Within DFT-r2SCAN, B4 Mg1 (#62) is found to have a volume of 8.9 A^3/atom. Measurements on it find a volume of 9.04 Å³/atom (diffraction).
A v_Li^{0} center in Li1 O6 Pb2 Sc1 (#146) (40-site supercell, all Δμ = 0 relative to the elemental phases) was studied in r2SCAN+rVV10, where its formation energy equals 5.97 eV.
Within DFT-HSE06, Co substituting for Ge in Cr3Ge (Pm-3n) (1 in 8) is found to have an electronic DOS in a window of about ±0.4 eV centered on the Fermi energy of 0.575 states/eV per atom.
Within OFR2, Al1 Mg5 Pt6 (#71) (remark: doubtful: it includes the strain energy of another functional's geometry) is found to have a ΔHf of -0.90 eV atom⁻¹.
An As_Ni center (11-fold site) in Ge1 Ni2 (#194) (substituted fraction x = 1/24) was studied in MS-PBEl (remark: doubtful: it includes the strain energy of another functional's geometry), where its substitution energy equals 2.48 eV.
Within DFT-HSE06, a Pt_Si^{0} center (next to 3 Ir, 1 Pt and 5 Zr) in Ir1 Pt1 Si2 Zr2 (#31) (24-site supercell, all Δμ = 0 relative to the elemental phases) (remark: doubtful: it includes the strain energy of another functional's geometry) is found to have a formation energy of 1.73 eV.
Within rVV10, a Cd_Mg center in C2 Mg1 (#136) (substituted fraction x = 1/16) is found to have a computed largest spacing between adjacent energy levels near the Fermi level of 2.381 eV and a computed HOMO-LUMO energy gap ΔEHL of 2.381 eV.
A (111) thin film of Eu1 Pd3 (approximately 7 Å thick) was studied in HSE03, where its electronic DOS in a window of about ±0.2 eV centered on the Fermi energy equals 0.537 states/eV per atom, its spin polarization P close to the Fermi level equals 17.68 % and its largest local magnetic moment (spin contribution) equals 6.920 Bohr magnetons.